Simulation summary

| Compound | Space group | Theory | Cell volume per atom [Å^3/atom] | measured |
|---|---|---|---|---|
| La₄Si₃ | C2/c | r2SCAN | 28.7 | - |
| AuCaLiSb | F-43m | r2SCAN | 21.6 | - |
| GaLu₂S₄Tl | R-3m | HSE06 | 24.3 | - |
| inverse perovskite InLu₃N | - | PBEsol | 19.7 | volume 20.39 Å³/atom (diffraction) |
| AlInO₄Si | P6₃ | r²SCANh | 16.6 | - |
| Ba₃Br₄Cl₄ | C2/m | r²SCAN+rVV10 | 32.8 | - |
| RbNaO | P4/nmm | r2SCAN | 17.8 | - |
| Ga₂PdSe₄ | I4/m | r²SCAN+rVV10 | 23.4 | - |
| CdGaInSe₄ | I-4 | r2SCAN | 27.5 | - |
| BrCl₅Lu₂O | Cm | rev-vdW-DF2 | 26.8 | - |
| γ-AlTi | P4/mmm | r2SCAN | 16.1 | - |
| Ca2YAs2 | R-3m | r2SCAN | 32.1 | - |
| GeIrSc | P-62m | r²SCAN+rVV10 | 16.3 | - |
| AuCdLa | P-62m | r²SCAN+rVV10 | 24.8 | volume 24.74 Å³/atom (diffraction) |
| TaNbS6 | Pm | r2SCAN | 19.1 | - |
| AlGaN₂ | P-4m2 | HSE06 | 10.9 | - |
| CInZr₂ MAX phase | - | PBEsol | 17.9 | - |
| As₂BaOs₂ | I4/mmm | LDA | 20.5 | - |
| H₃HfIr | Cmcm | r2SCAN | 8.7 | - |
| AlGeLa | I4₁md | r2SCAN | 23.6 | volume 23.23 Å³/atom (diffraction) |
| BaYbCdSb2 | Cmc21 | r²SCAN+rVV10 | 32.2 | - |
| BaPb₃S₄ | I4/mmm | r²SCAN+rVV10 | 27.8 | - |
| Br₃LiRa | R-3c | r²SCAN+rVV10 | 28.6 | - |
| Ru₂Zr | P6₃/mmc | r2SCAN | 16.4 | volume 16.23 Å³/atom (diffraction) |
| CsCl-type MgPd | Pm-3m | r2SCAN | 15.8 | volume 15.78 Å³/atom (diffraction) |
| La₃MgSb₅ | P6₃/mcm | r²SCAN+rVV10 | 28.2 | - |
| Sr2YPaO6 | Fm-3m | r2SCAN | 16.5 | - |
| RhSnY | P-62m | r2SCAN | 20.9 | - |
| K2S | Fm-3m | r²SCAN+rVV10 | 33.2 | volume 33.65 Å³/atom (diffraction) |
| Na2ZnGeS4 | I-4 | r²SCAN+rVV10 | 22.2 | - |
| B₄BaO₇ | Ama2 | r2SCAN | 13.0 | - |
| BiCaH | P4/nmm | r2SCAN | 24.4 | - |